Simulation summary

DFT-r2SCAN gives tetragonal zinc beryllium sulfide Zn4BeS5 (space group I-4m2, No. 119) a BTE-calculated LTC along the a axis at room temperature using r2SCAN of 21.37 W/m·K, a lattice thermal conductivity along the b axis at room temperature (BTE, r2SCAN) of 21.37 W/m·K, a c-axis lattice thermal conductivity at room temperature from the Boltzmann transport equation with r2SCAN of 15.85 W/m·K, a phonon MFP at 50% of cumulative κL at room temperature from the Boltzmann transport equation with r2SCAN of 231.2 nm, an isotopically pure average lattice thermal conductivity at room temperature (r2SCAN, BTE) of 20.66 W/m·K and a 4-phonon to total scattering rate ratio for heat-carrying modes (phonon BTE, r2SCAN, 300 K) of 12.3 %.
DFT-r2SCAN predicts that cubic antiperovskite Ca3BiN has a BTE-calculated LTC along the a axis at room temperature using r2SCAN of 5.12 W/m·K, a lattice thermal conductivity along the b axis at room temperature (BTE, r2SCAN) of 5.12 W/m·K, a c-axis lattice thermal conductivity at room temperature from the Boltzmann transport equation with r2SCAN of 5.12 W/m·K, a phonon MFP at 50% of cumulative κL at room temperature from the Boltzmann transport equation with r2SCAN of 9.2 nm, an isotopically pure average lattice thermal conductivity at room temperature (r2SCAN, BTE) of 5.18 W/m·K and a 4-phonon to total scattering rate ratio for heat-carrying modes (phonon BTE, r2SCAN, 300 K) of 7.9 %.
DFT-r2SCAN predicts that Ba3In2O6 (space group I4/mmm) has a BTE-calculated LTC along the a axis at room temperature using r2SCAN of 2.63 W/m·K, a lattice thermal conductivity along the b axis at room temperature (BTE, r2SCAN) of 2.63 W/m·K, a c-axis lattice thermal conductivity at room temperature from the Boltzmann transport equation with r2SCAN of 1.90 W/m·K, a phonon MFP at 50% of cumulative κL at room temperature from the Boltzmann transport equation with r2SCAN of 10.4 nm, an isotopically pure average lattice thermal conductivity at room temperature (r2SCAN, BTE) of 2.39 W/m·K and a 4-phonon to total scattering rate ratio for heat-carrying modes (phonon BTE, r2SCAN, 300 K) of 18.9 %.
DFT-r2SCAN gives monoclinic magnesium zinc oxide MgZn3O4 (space group Cm, No. 8) a BTE-calculated LTC along the a axis at room temperature using r2SCAN of 26.64 W/m·K, a lattice thermal conductivity along the b axis at room temperature (BTE, r2SCAN) of 31.93 W/m·K, a c-axis lattice thermal conductivity at room temperature from the Boltzmann transport equation with r2SCAN of 26.33 W/m·K, a phonon MFP at 50% of cumulative κL at room temperature from the Boltzmann transport equation with r2SCAN of 117.6 nm, an isotopically pure average lattice thermal conductivity at room temperature (r2SCAN, BTE) of 30.51 W/m·K and a 4-phonon to total scattering rate ratio for heat-carrying modes (phonon BTE, r2SCAN, 300 K) of 8.4 %.
DFT-r2SCAN predicts that thortveitite-type In2Si2O7 has a BTE-calculated LTC along the a axis at room temperature using r2SCAN of 8.96 W/m·K, a lattice thermal conductivity along the b axis at room temperature (BTE, r2SCAN) of 8.09 W/m·K, a c-axis lattice thermal conductivity at room temperature from the Boltzmann transport equation with r2SCAN of 10.64 W/m·K, a phonon MFP at 50% of cumulative κL at room temperature from the Boltzmann transport equation with r2SCAN of 56.3 nm, an isotopically pure average lattice thermal conductivity at room temperature (r2SCAN, BTE) of 9.32 W/m·K and a 4-phonon to total scattering rate ratio for heat-carrying modes (phonon BTE, r2SCAN, 300 K) of 11.4 %.
DFT-r2SCAN gives monoclinic Ca5Si2N6 (space group C2/m, No. 12) a BTE-calculated LTC along the a axis at room temperature using r2SCAN of 2.23 W/m·K, a lattice thermal conductivity along the b axis at room temperature (BTE, r2SCAN) of 1.63 W/m·K, a c-axis lattice thermal conductivity at room temperature from the Boltzmann transport equation with r2SCAN of 1.86 W/m·K, a phonon MFP at 50% of cumulative κL at room temperature from the Boltzmann transport equation with r2SCAN of 2.2 nm, an isotopically pure average lattice thermal conductivity at room temperature (r2SCAN, BTE) of 1.95 W/m·K and a 4-phonon to total scattering rate ratio for heat-carrying modes (phonon BTE, r2SCAN, 300 K) of 11.1 %.
r2SCAN+rVV10 gives monoclinic Si2TeS2 (space group Cc, No. 9) a BTE-calculated LTC along the a axis at room temperature using r2SCAN of 1.09 W/m·K, a lattice thermal conductivity along the b axis at room temperature (BTE, r2SCAN) of 1.09 W/m·K, a c-axis lattice thermal conductivity at room temperature from the Boltzmann transport equation with r2SCAN of 1.22 W/m·K, a phonon MFP at 50% of cumulative κL at room temperature from the Boltzmann transport equation with r2SCAN of 16.1 nm, an isotopically pure average lattice thermal conductivity at room temperature (r2SCAN, BTE) of 1.07 W/m·K and a 4-phonon to total scattering rate ratio for heat-carrying modes (phonon BTE, r2SCAN, 300 K) of 13.7 %.
r2SCAN+D4 gives SiTeS (space group P21/c) a BTE-calculated LTC along the a axis at room temperature using r2SCAN of 0.93 W/m·K, a lattice thermal conductivity along the b axis at room temperature (BTE, r2SCAN) of 1.64 W/m·K, a c-axis lattice thermal conductivity at room temperature from the Boltzmann transport equation with r2SCAN of 3.12 W/m·K, a 4-phonon to total scattering rate ratio for heat-carrying modes (phonon BTE, r2SCAN, 300 K) of 16.8 %, a phonon MFP at 50% of cumulative κL at room temperature from the Boltzmann transport equation with r2SCAN of 21.0 nm and an isotopically pure average lattice thermal conductivity at room temperature (r2SCAN, BTE) of 1.86 W/m·K.
DFT-r2SCAN gives monoclinic Cu2CdSnTeS3 (space group Cm, No. 8) a BTE-calculated LTC along the a axis at room temperature using r2SCAN of 4.73 W/m·K, a lattice thermal conductivity along the b axis at room temperature (BTE, r2SCAN) of 4.36 W/m·K, a c-axis lattice thermal conductivity at room temperature from the Boltzmann transport equation with r2SCAN of 4.19 W/m·K, a phonon MFP at 50% of cumulative κL at room temperature from the Boltzmann transport equation with r2SCAN of 108.7 nm, an isotopically pure average lattice thermal conductivity at room temperature (r2SCAN, BTE) of 4.38 W/m·K and a 4-phonon to total scattering rate ratio for heat-carrying modes (phonon BTE, r2SCAN, 300 K) of 17.4 %.
DFT-r2SCAN gives trigonal magnesium zinc oxide MgZnO2 (space group P3m1, No. 156) a BTE-calculated LTC along the a axis at room temperature using r2SCAN of 51.32 W/m·K, a lattice thermal conductivity along the b axis at room temperature (BTE, r2SCAN) of 51.32 W/m·K, a c-axis lattice thermal conductivity at room temperature from the Boltzmann transport equation with r2SCAN of 36.08 W/m·K, a phonon MFP at 50% of cumulative κL at room temperature from the Boltzmann transport equation with r2SCAN of 85.3 nm, an isotopically pure average lattice thermal conductivity at room temperature (r2SCAN, BTE) of 50.38 W/m·K and a 4-phonon to total scattering rate ratio for heat-carrying modes (phonon BTE, r2SCAN, 300 K) of 6.9 %.
DFT-r2SCAN predicts that SrPd3O6 (space group Cmmm) (remark: without scattering by electrons) has a BTE-calculated LTC along the a axis at room temperature using r2SCAN of 35.57 W/m·K, a lattice thermal conductivity along the b axis at room temperature (BTE, r2SCAN) of 33.54 W/m·K, a c-axis lattice thermal conductivity at room temperature from the Boltzmann transport equation with r2SCAN of 36.87 W/m·K, an isotopically pure average lattice thermal conductivity at room temperature (r2SCAN, BTE) of 36.68 W/m·K and a highest directional κL at room temperature (r2SCAN) of 36.87 W/m·K.
DFT-r2SCAN predicts that Ba2ZnSb2 (space group Ibam) has a BTE-calculated LTC along the a axis at room temperature using r2SCAN of 1.46 W/m·K, a lattice thermal conductivity along the b axis at room temperature (BTE, r2SCAN) of 1.20 W/m·K, a c-axis lattice thermal conductivity at room temperature from the Boltzmann transport equation with r2SCAN of 1.69 W/m·K, a phonon MFP at 50% of cumulative κL at room temperature from the Boltzmann transport equation with r2SCAN of 22.1 nm, an isotopically pure average lattice thermal conductivity at room temperature (r2SCAN, BTE) of 1.45 W/m·K and a 4-phonon to total scattering rate ratio for heat-carrying modes (phonon BTE, r2SCAN, 300 K) of 6.3 %.
DFT-r2SCAN predicts that tetragonal mercury beryllium telluride HgBeTe2 (space group I-42d, No. 122) has a BTE-calculated LTC along the a axis at room temperature using r2SCAN of 1.71 W/m·K, a lattice thermal conductivity along the b axis at room temperature (BTE, r2SCAN) of 1.71 W/m·K, a c-axis lattice thermal conductivity at room temperature from the Boltzmann transport equation with r2SCAN of 1.56 W/m·K, a phonon MFP at 50% of cumulative κL at room temperature from the Boltzmann transport equation with r2SCAN of 127.3 nm, an isotopically pure average lattice thermal conductivity at room temperature (r2SCAN, BTE) of 1.66 W/m·K and a 4-phonon to total scattering rate ratio for heat-carrying modes (phonon BTE, r2SCAN, 300 K) of 22.5 %.
DFT-r2SCAN predicts that trigonal strontium magnesium arsenide SrMg2As2 (space group P-3m1, No. 164) has a BTE-calculated LTC along the a axis at room temperature using r2SCAN of 8.30 W/m·K, a lattice thermal conductivity along the b axis at room temperature (BTE, r2SCAN) of 8.30 W/m·K, a c-axis lattice thermal conductivity at room temperature from the Boltzmann transport equation with r2SCAN of 7.64 W/m·K, a phonon MFP at 50% of cumulative κL at room temperature from the Boltzmann transport equation with r2SCAN of 37.4 nm, an isotopically pure average lattice thermal conductivity at room temperature (r2SCAN, BTE) of 8.18 W/m·K and a 4-phonon to total scattering rate ratio for heat-carrying modes (phonon BTE, r2SCAN, 300 K) of 8.1 %.
r2SCAN+rVV10 predicts that zinc-blende CdSe (space group F-43m) has a BTE-calculated LTC along the a axis at room temperature using r2SCAN of 7.07 W/m·K, a lattice thermal conductivity along the b axis at room temperature (BTE, r2SCAN) of 7.07 W/m·K, a c-axis lattice thermal conductivity at room temperature from the Boltzmann transport equation with r2SCAN of 7.07 W/m·K, a phonon MFP at 50% of cumulative κL at room temperature from the Boltzmann transport equation with r2SCAN of 145.5 nm, an isotopically pure average lattice thermal conductivity at room temperature (r2SCAN, BTE) of 7.30 W/m·K and a 4-phonon to total scattering rate ratio for heat-carrying modes (phonon BTE, r2SCAN, 300 K) of 42.0 %. Measurements on CdSe (hexagonal, P63mc) find a thermal conductivity of 6.9 W/(m K) (single crystal, along c, undoped). Measurements on CdSe (hexagonal, point group 6mm, P63mc) find a thermal conductivity of 6.2 W/(m K) (single crystal, in the basal plane, 293 K).
DFT-r2SCAN predicts that tetragonal Sr3Ge2O7 (space group I4/mmm, No. 139) has a BTE-calculated LTC along the a axis at room temperature using r2SCAN of 9.08 W/m·K, a lattice thermal conductivity along the b axis at room temperature (BTE, r2SCAN) of 9.08 W/m·K, a c-axis lattice thermal conductivity at room temperature from the Boltzmann transport equation with r2SCAN of 5.18 W/m·K, a phonon MFP at 50% of cumulative κL at room temperature from the Boltzmann transport equation with r2SCAN of 31.6 nm, an isotopically pure average lattice thermal conductivity at room temperature (r2SCAN, BTE) of 7.82 W/m·K and a 4-phonon to total scattering rate ratio for heat-carrying modes (phonon BTE, r2SCAN, 300 K) of 6.0 %.
r2SCAN+rVV10 predicts that MgZn3Se4 (space group I-42m) has a BTE-calculated LTC along the a axis at room temperature using r2SCAN of 13.09 W/m·K, a lattice thermal conductivity along the b axis at room temperature (BTE, r2SCAN) of 13.09 W/m·K, a c-axis lattice thermal conductivity at room temperature from the Boltzmann transport equation with r2SCAN of 13.00 W/m·K, a phonon MFP at 50% of cumulative κL at room temperature from the Boltzmann transport equation with r2SCAN of 178.2 nm, an isotopically pure average lattice thermal conductivity at room temperature (r2SCAN, BTE) of 13.59 W/m·K and a four-phonon contribution to the total scattering rate of heat-carrying phonons at room temperature (dispersion-corrected r2SCAN) of 15.5 %.
r2SCAN+rVV10 predicts that monoclinic cadmium zinc telluride Cd2ZnTe3 (space group Cc, No. 9) has a BTE-calculated LTC along the a axis at room temperature using r2SCAN of 4.12 W/m·K, a lattice thermal conductivity along the b axis at room temperature (BTE, r2SCAN) of 3.81 W/m·K, a c-axis lattice thermal conductivity at room temperature from the Boltzmann transport equation with r2SCAN of 4.23 W/m·K, a phonon MFP at 50% of cumulative κL at room temperature from the Boltzmann transport equation with r2SCAN of 150.9 nm, an isotopically pure average lattice thermal conductivity at room temperature (r2SCAN, BTE) of 4.08 W/m·K and a 4-phonon to total scattering rate ratio for heat-carrying modes (phonon BTE, r2SCAN, 300 K) of 22.1 %.
r2SCAN+rVV10 gives β-GaS (space group P63/mmc, No. 194) a BTE-calculated LTC along the a axis at room temperature using r2SCAN of 41.11 W/m·K, a lattice thermal conductivity along the b axis at room temperature (BTE, r2SCAN) of 41.11 W/m·K, a c-axis lattice thermal conductivity at room temperature from the Boltzmann transport equation with r2SCAN of 3.07 W/m·K, a phonon MFP at 50% of cumulative κL at room temperature from the Boltzmann transport equation with r2SCAN of 153.1 nm, an isotopically pure average lattice thermal conductivity at room temperature (r2SCAN, BTE) of 30.50 W/m·K and a 4-phonon to total scattering rate ratio for heat-carrying modes (phonon BTE, r2SCAN, 300 K) of 10.0 %. In the lab, GaS (P63/mmc) shows a thermal conductivity of 10 W/(m K) (single crystal, in the basal plane, 295 K, steady-state heat flow).
r2SCAN+rVV10 gives tetragonal magnesium mercury zinc telluride Mg2HgZnTe4 (space group I-42m, No. 121) a BTE-calculated LTC along the a axis at room temperature using r2SCAN of 2.08 W/m·K, a lattice thermal conductivity along the b axis at room temperature (BTE, r2SCAN) of 2.08 W/m·K, a c-axis lattice thermal conductivity at room temperature from the Boltzmann transport equation with r2SCAN of 1.62 W/m·K, a phonon MFP at 50% of cumulative κL at room temperature from the Boltzmann transport equation with r2SCAN of 43.3 nm, an isotopically pure average lattice thermal conductivity at room temperature (r2SCAN, BTE) of 1.96 W/m·K and a 4-phonon to total scattering rate ratio for heat-carrying modes (phonon BTE, r2SCAN, 300 K) of 26.8 %.
DFT-r2SCAN gives rhombohedral LaGaO3 (space group R-3c, No. 167) a BTE-calculated LTC along the a axis at room temperature using r2SCAN of 3.13 W/m·K, a lattice thermal conductivity along the b axis at room temperature (BTE, r2SCAN) of 3.13 W/m·K, a c-axis lattice thermal conductivity at room temperature from the Boltzmann transport equation with r2SCAN of 4.02 W/m·K, a phonon MFP at 50% of cumulative κL at room temperature from the Boltzmann transport equation with r2SCAN of 2.8 nm, an isotopically pure average lattice thermal conductivity at room temperature (r2SCAN, BTE) of 3.43 W/m·K and a 4-phonon to total scattering rate ratio for heat-carrying modes (phonon BTE, r2SCAN, 300 K) of 18.0 %.
DFT-r2SCAN predicts that orthorhombic MgSiN2 (space group Pna21) has a BTE-calculated LTC along the a axis at room temperature using r2SCAN of 53.60 W/m·K, a lattice thermal conductivity along the b axis at room temperature (BTE, r2SCAN) of 60.92 W/m·K, a c-axis lattice thermal conductivity at room temperature from the Boltzmann transport equation with r2SCAN of 60.41 W/m·K, a phonon MFP at 50% of cumulative κL at room temperature from the Boltzmann transport equation with r2SCAN of 215.2 nm, an isotopically pure average lattice thermal conductivity at room temperature (r2SCAN, BTE) of 61.03 W/m·K and a 4-phonon to total scattering rate ratio for heat-carrying modes (phonon BTE, r2SCAN, 300 K) of 2.1 %. As measured, MgSiN2 (Pna21) has a thermal conductivity of 23 W/(m K) (ceramic, 300 K) and a thermal conductivity of 23 W/(m K) (polycrystal, 300 K).
DFT-r2SCAN gives MgAl2GeN4 (space group I-42m) a BTE-calculated LTC along the a axis at room temperature using r2SCAN of 93.66 W/m·K, a lattice thermal conductivity along the b axis at room temperature (BTE, r2SCAN) of 93.66 W/m·K, a c-axis lattice thermal conductivity at room temperature from the Boltzmann transport equation with r2SCAN of 90.03 W/m·K, a phonon MFP at 50% of cumulative κL at room temperature from the Boltzmann transport equation with r2SCAN of 193.0 nm, an isotopically pure average lattice thermal conductivity at room temperature (r2SCAN, BTE) of 104.75 W/m·K and a 4-phonon to total scattering rate ratio for heat-carrying modes (phonon BTE, r2SCAN, 300 K) of 1.4 %.
DFT-r2SCAN predicts that orthorhombic zirconium molybdenum nitride Zr3MoN6 (space group Cmc21, No. 36) has a BTE-calculated LTC along the a axis at room temperature using r2SCAN of 7.51 W/m·K, a lattice thermal conductivity along the b axis at room temperature (BTE, r2SCAN) of 5.02 W/m·K, a c-axis lattice thermal conductivity at room temperature from the Boltzmann transport equation with r2SCAN of 7.83 W/m·K, a phonon MFP at 50% of cumulative κL at room temperature from the Boltzmann transport equation with r2SCAN of 42.8 nm, an isotopically pure average lattice thermal conductivity at room temperature (r2SCAN, BTE) of 6.86 W/m·K and a 4-phonon to total scattering rate ratio for heat-carrying modes (phonon BTE, r2SCAN, 300 K) of 3.2 %.